Simulation summary

In the lab, PbSe (Fm-3m) shows a = 6.14 Å (powder, X-ray diffraction) and a density of 8.3 g/cm³ (rock salt, 300 K).
Q: What does PBEsol give for B1 PbSe?
A: The lattice parameter along the a axis is 6.106 angstrom, the volumetric mass density is 8.348 g/cm^3, the nearest-neighbor distance averaged over all atoms is 3.053 angstrom and the average distance between Pb and its 6 nearest neighbours is 3.053 angstrom.

Measurements on CaS (Fm-3m) find a volume of 23.03 Å³/atom (diffraction).
Task: estimate the PBEsol result for rock-salt CaS [No. 225].
Answer: volume 22.4 Å³ per atom

When ZrN (Fm-3m) at ambient pressure is measured, the volume is 11.99 Å³/atom (diffraction).
Task: estimate the PBE result for cubic ZrN (at 16 GPa).
Answer: volume 11.6 Å³ per atom

Q: What does PBEsol give for HfPd2Si2 [No. 139] (remark: doubtful: the cell is unstable against strain in DFT)?
A: The C11 is 162.2 GPa, the C12 is 204.4 GPa, the C13 is 158.6 GPa, the C33 is 286.9 GPa and the C44 is 60.16 GPa.